| Crystal | Symmetry | Case | Method | Remark | Computed lowest direct band-gap energy E_dir [eV] | measured |
|---|---|---|---|---|---|---|
| trigonal Bi2O3 | P-3m1 | - | PBE+D4 | - | 1.507 | Bi2O3 (β, tetragonal, P-421c): band gap = 2.58 eV |
| cubic TiO2 | Fd-3m | (001) plane strained biaxially by +2.25% | DFT (LDA) | - | 3.184 | unstrained TiO2 (anatase, I41/amd): smallest direct gap = 3.5 eV |
| SnSSe | - | sheet | DFT (LDA) | - | 1.275 | - |
| InGa3Se2S2 | P3m1 | +1.2% biaxial strain in the (10-10) plane | PBE+D3(BJ) | - | 0.740 | - |
| BaTiV2O8 | I-4m2 | at 6 GPa | DFT (LDA) | - | 1.575 | - |
| orthorhombic ordered Sc1.5Al0.5BN3 | Amm2 | - | rev-vdW-DF2 | - | 0.642 | - |
| monoclinic CuAlCl2Br2 | Cm | lattice fixed to that of CuGaCl2Br2 | PBEsol0 | - | 3.827 | unstrained CuAlCl2Br2 (alloy, P-42c): optical gap = 4.39 eV (diffuse reflectance onset) |
| Mg4Al6O12S | I-43m | on the lattice of Cd4Al6O12S | PW91 | - | 3.176 | - |
| Sc3InN4 | Cmmm | +2.4% biaxial strain in the (001) plane | hybrid DFT (HSE06) | - | 1.748 | - |
| orthorhombic ordered Al2Ge0.5Si0.5S5 | Pmn21 | - | DFT (PBE) | - | 2.057 | - |
| hexagonal ordered Rb0.5Li0.5Te | P63/mmc | 1.5 GPa | hybrid DFT (HSE06) | - | 0.461 | - |
| trigonal Se | P3221 | - | GLLB-SC | - | 0.972 | smallest direct gap = 1.95 eV (at an unstated temperature) |
| Li4PCl | R-3m | +1% biaxial strain in the (0001) plane | rSCAN | - | 1.107 | - |
| orthorhombic ThSe2 | Pnma | - | optB88-vdW | - | 0.668 | - |
| trigonal Li2ZrN2 | P-3m1 | +3% strain along the [11-20] axis, no transverse cell relaxation | PW91 | - | 2.445 | - |
| trigonal ZnSiN2 | P3m1 | (0001) plane strained biaxially by +2.25% | DFT (PBE) | - | 0.409 | - |
| stannite-type Cu2HgSnSe4 | - | - | hybrid DFT (HSE06) | - | 0.315 | band gap = 0.17 eV (stannite, 300 K, direct) |
| Ba2ZrTiO6 | Fm-3m | -1% uniaxial strain along [110] | rev-vdW-DF2 | - | 2.387 | - |
| HfZr3O8 | C222 | +3% biaxial strain in the (100) plane, other dimensions held | DFT (PBE) | - | 3.866 | - |
| monoclinic SiCO4 | P21 | - | HSE06@PBE | - | 8.472 | - |
| hexagonal K5NaSe3 | P-62m | 3 GPa | WC | - | 1.125 | - |
| AgBr | - | sheet | GFN1-xTB (tight binding) | - | 2.605 | - |
| tetragonal NaInRe2O8 | I-4 | - | hybrid DFT (HSE06) | - | 2.623 | - |
| orthorhombic ordered AlP0.25As0.5Sb0.25 | Pmm2 | under uniaxial strain of -1% in the [001] direction | HSE06@PBE | - | 1.614 | - |
| monoclinic RbBSe3 | P21/c | +1.6% biaxial strain parallel to (100), zero out-of-plane strain | PBE0@PBE | - | 3.356 | - |
| orthorhombic ordered Ga0.75Al0.25N | Amm2 | under uniaxial strain of +2% in the [010] direction | GW (G0W0@PBE) | - | 3.259 | Ga0.75Al0.25N (alloy, P63mc): band gap = 3.95 eV (film, 106 nm, 300 K, spectroscopic ellipsometry) |
| tetragonal KNbO3 | - | - | hybrid DFT (HSE06) | - | 3.830 | - |
| rhombohedral GeS | R3m | - | GW (G0W0@PBE) | doubtful: the step to a band edge, which was taken from another method's bands, may not hold here | 0.220 | GeS (Pnma): smallest direct gap = 1.6 eV (single crystal, room-temperature absorption) |
| In5AlAs6 | P3m1 | on the lattice of In5AlP6 | HSE06+D3(BJ) | - | 1.127 | - |
| rhombohedral CdSiO3 | R-3c | - | GW (G0W0@PBEsol) | - | 4.015 | CdSiO3 (P21/c): band gap = 5.1 eV (powder, 10 K, synchrotron UV-VUV luminescence excitation edge) |
| tetragonal ordered Sn0.2Si0.8C | I-4 | - | HSE06@PBE | - | 3.007 | - |
| In8SeSTe6 | Cmm2 | +1.5% uniaxial strain along [010] | DFT (LDA) | doubtful: the gap is so narrow that the bands may be crossed or inverted | 0.035 | - |